Calculated properties

ordered Ga0.5Al0.5Te (Pnma) was studied in PET-OMat-S (machine-learned potential), where its formation energy per atom equals -0.32 eV per atom.
BaAg2SnS4 (I222) (-1.2% uniaxial strain along [010]) was studied in B1WC, where its calculated VBM–CBM gap equals 1.38 eV. Experimentally, unstrained BaAg2SnS4 (orthorhombic, I222) has a band gap of 1.77 eV (single crystal).
Within DFT (r2SCAN), Ru (+1.5% uniaxial strain along [0001]) is found to have a D(E) averaged from about 0.2 eV below to about 0.2 eV above E_F of 0.790 states/eV per atom, an average electron speed at the Fermi level of 6.689 10⁵ m/s and a uniaxial normal stress (compression negative) of 8.746 GPa.
Within GLLB-SC, InGaAl2N4 (I-42m) (+2.4% biaxial strain in the (001) plane) is found to have a calculated VBM–CBM gap of 3.23 eV.
Within DFT (r2SCAN), In3N2P (P3m1) (+3% uniaxial strain along [11-20]) is found to have a lowest optical phonon frequency at Γ (imaginary shown as negative) of 36.51 cm^-1.
α-Bi2SeO5 (Aem2) was studied in HSE06+D3(BJ), where its calculated VBM–CBM gap equals 4.11 eV.
Al4P2AsSb (Pmm2) was studied in DFT (r2SCAN), where its length of lattice vector a equals 4.026 Å, its b lattice parameter equals 8.063 Å, its lattice parameter c equals 5.691 Å, its volumetric mass density equals 3.295 g/cm3, its mean nearest-neighbour distance equals 2.436 Å and its minimum first-shell coordination distance d_min of As equals 2.437 Å.
Ta2Se3 (P2_1/m) (+1.2% biaxial strain in the (100) plane) was studied in mBEEF, where its calculated VBM–CBM gap equals 0.00 eV.
Within DFT-LDA, PbSe2 (I4/mcm) (+1.5% biaxial strain in the (001) plane, other dimensions held) is found to have a lowest optical phonon frequency at Γ (imaginary shown as negative) of -49.50 cm^-1.
Within DFT (r2SCAN), Li2Nb2Se3S (P3m1) is found to have a direction-averaged hole mass m_h (harmonic mean) of 0.622 mₑ.
Within hybrid DFT (HSE06), YSc6AlN8 (Cmmm) is found to have a formation energy per atom of -1.89 eV per atom.
fluorite-type LuH2 (+1.5% shear strain between [001] and [110]) was studied in rSCAN, where its calculated VBM–CBM gap equals 0.00 eV. Measurements on unstrained LuH2 (Fm-3m) find a band gap of 0 eV (a metal, no gap).